Crystal; Space group; Case; Functional; Remark; Result; measured
pyrite-type RuS2; Pa-3; at 3 GPa; DFT-r2SCAN; -; lowest zone-center optical phonon frequency (negative if imaginary) 180.0 1/cm; -
Pd2Si; Fm-3m; +1% biaxial strain in the (001) plane; DFT-PBEsol; -; lowest zone-center optical phonon frequency (negative if imaginary) 185.0 1/cm; -
gallium monoselenide; -; 2D sheet, uniaxial strain ε_xx = -0.5%, x ∥ shortest lattice vector; DFT-PBE; -; lowest zone-center optical phonon frequency (negative if imaginary) 54.52 1/cm; -
MgIn₂HfO₆; P-3m1; uniaxial [11-20] strain of +1.5%; DFT-r2SCAN; -; "lowest zone-center optical phonon frequency (negative if imaginary) 66.71 1/cm; ε_∞ (isotropic average) 4.347; n_∞ (orientational average) 2.085"; -
K₄PtNiH₄; P4/mmm; uniaxial [110] strain of -3%; MACE-MPA-0+D3(BJ) (machine-learned potential); -; lowest zone-center optical phonon frequency (negative if imaginary) 31.74 1/cm; -
SrZrN₂; R-3m; -1.6% isotropic strain within the (0001) plane; DFT (LDA); -; lowest zone-center optical phonon frequency (negative if imaginary) 121.7 1/cm; -
2H-SnS2; P-3m1; -; PBE+D3(BJ); -; lowest zone-center optical phonon frequency (negative if imaginary) 202.9 1/cm; -
cubic tungstia; -; -; DFT-r2SCAN; doubtful; lowest zone-center optical phonon frequency (negative if imaginary) -313.4 1/cm; -
Ti₂MnFe; P4/mmm; +1.5% isotropic strain within the (001) plane; CHGNet 0.3.0 (machine-learned potential); -; lowest zone-center optical phonon frequency (negative if imaginary) 123.2 1/cm; -
Ba₄TlCdSn₂; R-3m; in the unit cell of Ba₄HgCdSn₂; SevenNet-0 (machine-learned potential); -; lowest zone-center optical phonon frequency (negative if imaginary) 14.65 1/cm; -
RhAl2; Fm-3m; -; DFT (LDA); -; lowest zone-center optical phonon frequency (negative if imaginary) 255.2 1/cm; -
LiCuAl₂; Fm-3m; in the unit cell of LiPdAl₂; PET-OMAD-S (machine-learned potential); -; lowest zone-center optical phonon frequency (negative if imaginary) 165.1 1/cm; -
CuPt-ordered In2AsSb; R3m; -; PET-OMat-S (machine-learned potential); -; lowest zone-center optical phonon frequency (negative if imaginary) 33.38 1/cm; -
K₂WCuF₆; Fm-3m; -; CHGNet 0.3.0 (machine-learned potential); -; lowest zone-center optical phonon frequency (negative if imaginary) -100.5 1/cm; -
wurtzite AlSb; P63mc; +1% biaxial strain in the (11-20) plane, other dimensions held; DFT-PBEsol; -; lowest zone-center optical phonon frequency (negative if imaginary) 46.30 1/cm; -
zinc tin nitride; R3m; -; DFT (LDA); -; lowest zone-center optical phonon frequency (negative if imaginary) 93.13 1/cm; -
Rb₃NbO₈; I-42m; in the unit cell of K₃NbO₈; DFT-PBE; -; "lowest zone-center optical phonon frequency (negative if imaginary) 44.43 1/cm; ε_∞ (isotropic average) 2.863; n_∞ (orientational average) 1.692; birefringence (n_e − n_o) -0.004"; -
ordered AlAs₀.₇₅P₀.₂₅; P-43m; -; DFT-PBE; -; "lowest zone-center optical phonon frequency (negative if imaginary) 99.85 1/cm; ε_∞ (isotropic average) 9.202; n_∞ (orientational average) 3.034; birefringence (n_e − n_o) 0.000"; -
ordered Mg₀.₅Zn₀.₅Ir₂O₄; F-43m; -; SevenNet-0+D3(BJ) (machine-learned potential); -; lowest zone-center optical phonon frequency (negative if imaginary) -58.64 1/cm; -
GaAlN2; Pmn21; at 6 GPa; DFT-PBEsol; -; "lowest zone-center optical phonon frequency (negative if imaginary) 155.3 1/cm; ε_∞ (isotropic average) 5.041; n_∞ (orientational average) 2.245"; Al0.5Ga0.5N (alloy, P63mc): electronic permittivity = 4.4 (film, in the basal plane, infrared ellipsometry)
TaRhCo₂; P4/mmm; -; SevenNet-0 (machine-learned potential); -; lowest zone-center optical phonon frequency (negative if imaginary) 61.08 1/cm; -
BaPd₂P₂; P4/mmm; -; rev-vdW-DF2; -; lowest zone-center optical phonon frequency (negative if imaginary) 87.23 1/cm; -
MoAg; P-6m2; -; DFT (LDA); -; lowest zone-center optical phonon frequency (negative if imaginary) 100.6 1/cm; -
1T-titanium(IV) selenide; -; (0001)-plane biaxial strain: +2%, cell clamped out of plane; rev-vdW-DF2; -; lowest zone-center optical phonon frequency (negative if imaginary) 136.1 1/cm; -